First-principles data

Pb2GeBr6 (No. 157) by r²SCAN+rVV10 → volume 31 A^3/atom
WPt2 (No. 71) by PBEsol → volume 15 A^3/atom
KInC2O6 (No. 15) by HSE06 → volume 17 A^3/atom
TlSe-type In0.5Ga0.5Te (No. 140) by r²SCAN+rVV10 → volume 30 A^3/atom
rubidium germanium iodide (RbGeI3) (No. 19) by r²SCAN+rVV10 → volume 38 A^3/atom; vs lab value: RbGeI3 (Pm-3m): volume = 43.07 Å³/atom (diffraction)
TaPb4Se2 (No. 164) by r²SCAN+rVV10 → volume 27 A^3/atom
cubic zinc cyanide (No. 215) by r2SCAN → volume 20 A^3/atom
Y3Os (No. 62) by r2SCAN → volume 27 A^3/atom